| formula | symmetry | case | experimental value | functional | remark | result |
|---|---|---|---|---|---|---|
| tetragonal Mg2 O6 Ti1 Zr1 | I4/m | - | - | PBEsol | doubtful | hole mass (harmonic mean over directions) 0.724 m_e |
| cubic PbTiO3 | Pm-3m | at 8 GPa | - | GLLB-SC | - | hole mass (harmonic mean over directions) 0.577 m_e |
| tetragonal Cd1 O2 S1 Ti1 | P4/mmm | - | - | MACE-MPA-0 (machine-learned potential) | - | energy of formation -1.8 eV per atom |
| monoclinic Hg1 Pb6 Se8 Zn1 | P2/m | - | - | HSE06@PBE | - | theoretical band gap 1.2 eV |
| tetragonal Ba1 O9 Sn3 Sr2 | P4/mmm | - | - | SevenNet-l3i5 (machine-learned potential) | - | volume 14 Å³ per atom |
| tetragonal As1 Na1 | P4/mmm | - | - | PBE | - | lowest optical phonon at the zone centre (negative if imaginary) 134.7 cm⁻¹ |
| orthorhombic Ir1 Si4 Ti1 | Amm2 | - | - | SevenNet-l3i5 (machine-learned potential) | - | energy of formation -0.4 eV per atom |
| trigonal ordered In0.25Ga0.75Se | P3m1 | - | - | PBE+D3(BJ) | - | lowest optical phonon at the zone centre (negative if imaginary) 19.58 cm⁻¹ |
| orthorhombic Ba1 O3 Sn1 | Imma | -1.6% uniaxial strain along [001] | unstrained Ba1 O3 Sn1 (Pm-3m): volume = 13.87 Å³/atom (diffraction) | rigid-ion Morse (force field) | - | volume 14 Å³ per atom |
| trigonal In6 N1 Sb5 | P31m | -3.6% biaxial strain in the (0001) plane, other dimensions held | - | rev-vdW-DF2 | - | density of states within about 0.4 eV of the Fermi level 0.116 states/eV per atom |
| monoclinic ordered GeSe0.375Te0.625 | Cm | +3% biaxial strain in the (001) plane | - | PBEsol | doubtful: the gap is so narrow that the bands may be crossed or inverted | theoretical smallest direct gap 0.305 eV |
| Bi1 Sb1 Te3 | - | 2D slab, +1.5% biaxial strain in its plane | - | PBE+D3 | - | energy relative to the unstrained cell 3.698 meV/atom; mean in-plane stress, positive in tension 1.171 N/m |
| rhombohedral Mg6 O7 Zn1 | R-3m | - | - | MACE-MPA-0 (machine-learned potential) | - | energy of formation -2.6 eV per atom |
| trigonal Mo1 N3 Zr2 | P-3m1 | -2.4% uniaxial strain along [0001] | - | r2SCAN+rVV10 | - | theoretical band gap 0.0 eV |
| tetragonal As2 Co2 Ho1 | P4/nmm | - | - | PBE | - | energy of formation -0.7 eV per atom |
| Br1 Cr1 O1 | - | 2D slab | - | optB86b-vdW | - | electron affinity 4.8 eV |
| monoclinic Ag2 Pd1 Sn1 | Pm | -1.5% biaxial strain in the (100) plane | - | r²SCAN | - | lattice constant a 5.325 Å; lattice constant b 4.654 Å; lattice constant c 5.730 Å; density 10.32 g/cm³; mean distance to the nearest neighbour 2.779 Å; shortest distance from Sn to its first shell of neighbours 2.736 Å |
| rhombohedral Cd2 Dy4 Li1 Mn1 | R-3m | - | - | PBE | - | theoretical band gap 0.0 eV |
| monoclinic Li2 O3 Ti1 | C2/c | -2.4% biaxial strain in the (001) plane | unstrained Li2 O3 Ti1 (β, C2/c): density = 3.413 g/cm³ (ceramic, biphasic sample, nominal 20 mol% Li2 O3 Ti1 in Li4SiO4, XRD Rietveld refinement) | PBE | - | lattice constant a 5.099 Å; lattice constant b 8.427 Å; lattice constant c 5.094 Å; density 3.573 g/cm³; mean distance to the nearest neighbour 1.985 Å; shortest distance from O to its first shell of neighbours 1.964 Å |
| rhombohedral C4 Fe3 Ru1 | R3 | - | - | LDA | - | volume 9 Å³ per atom |
| α-Pb3V2O8 | C2 | - | - | r²SCAN | - | theoretical smallest direct gap 3.143 eV |
| rhombohedral Mo3 Ru4 | R-3m | - | - | LDA | doubtful: it includes the strain energy of another functional's geometry | energy of formation 0.1 eV per atom |
| orthorhombic Hf2 O6 Ti1 | Immm | on the lattice of Hf2ZrO6 | - | PBE0 | - | theoretical band gap 3.8 eV |
| InOCl | - | sheet, +1.2% biaxial strain in its plane | - | optB88-vdW | - | ionization potential 7.9 eV |
| hexagonal Mo1 Nb1 Se2 Te2 | P-6m2 | - | - | rev-vdW-DF2 | - | lattice constant a 3.494 Å; lattice constant c 13.24 Å; density 7.138 g/cm³; mean distance to the nearest neighbour 2.669 Å; shortest distance from Mo to its first shell of neighbours 2.723 Å; longest distance from Mo to its first shell of neighbours 2.723 Å |
| trigonal ordered Si0.5Ge0.25Sn0.25 | P3m1 | +3% biaxial strain in the (0001) plane | - | PET-OMAD-S (machine-learned potential) | - | energy relative to the unstrained cell 17.67 meV/atom; mean in-plane stress, positive in tension 3.778 GPa |
| rhombohedral Hf1 La2 O6 Pb1 | R-3 | at 3 GPa | - | PBE | - | hole mass (harmonic mean over directions) 0.889 m_e |
| orthorhombic Cl4 Cr4 O1 Se3 | Pmm2 | - | - | rev-vdW-DF2 | - | density 4.164 g/cm³; mean distance to the nearest neighbour 2.328 Å; lattice constant a 3.375 Å; lattice constant b 4.936 Å; lattice constant c 14.43 Å; mean distance from the Se site to its 4 nearest neighbours 2.488 Å |
| tetragonal F2 Hf1 S1 | P4/mmm | - | - | r²SCAN | - | volume 21 Å³ per atom |
| MgScSe2I | I-4m2 | at 4.5 GPa | - | r²SCAN | doubtful | lattice constant c 15.91 Å |
| rhombohedral Ca1 Cl3 Hg1 | R3c | - | - | PET-MAD-S 1.6 (machine-learned potential) | without LO-TO splitting | top optical phonon 241 cm⁻¹ |
| hexagonal Re1 Ru9 | P-6m2 | +1% biaxial strain in the (0001) plane | - | LDA | - | density of states within about 0.2 eV of the Fermi level 0.789 states/eV per atom; energy relative to the unstrained cell 5.455 meV/atom; mean in-plane stress, positive in tension 7.369 GPa |